compound; space group; case; measured; method; computed band gap [eV]
tetragonal PdMn₂Sc₃; P4/mmm; -; -; DFT (r2SCAN); 0.00
tetragonal Cu₄KS₃; P4/mmm; +1% (001) biaxial strain; unstrained Cu4KS3 (P4/mmm): band gap 0 eV (metallic, no gap); DFT-PBEsol; 0.00
PtRh3Al4; Im-3m; -; -; DFT (r2SCAN); 0.00
trigonal Pd₂MgCaSi₂; P3̄m1; -; -; vdW-DF-C09; 0.00
trigonal Ni₄PtRh₅; P3m1; -2.4% strain applied along the [0001] axis; -; HSE12; 0.00
tetragonal NiMn₄Ta₅; P4/mmm; pressure: 16 GPa; -; WC; 0.00
SnCdSeTe; -; sheet, in-plane strain: +2%, biaxial; -; DFT (LDA); 0.38
cubic PbLiBr₃; Pm3̄m; -; -; DFT (LDA); 1.22
rhombohedral ZnPbTe₂; R3̄m; pressure: 1 GPa; -; AM05; 0.00
monoclinic InAl₂Cu₄BS₈; C2; -; -; TM; 1.49
orthorhombic AlCu₂Pt₂Co; Fmm2; pressure: 12 GPa; -; DFT (LDA); 0.00
hexagonal WMnC₂; P6₃/mmc; lattice fixed to that of MnWN₂; -; PBEsol+SOC; 0.00
LiAcFeH6; P3m1; -1.5% uniaxial strain along [0001], other dimensions held; -; B3LYP; 3.12
orthorhombic Bi₂CoBa; Cmcm; non-spin-polarized; -; DFT (r2SCAN); 0.00
Cd2Zn2SeTe3; Amm2; -; -; hybrid DFT (HSE06); 1.34
hexagonal NaKRb₄As₂; P6̄m2; -; -; hybrid DFT (HSE06); 0.44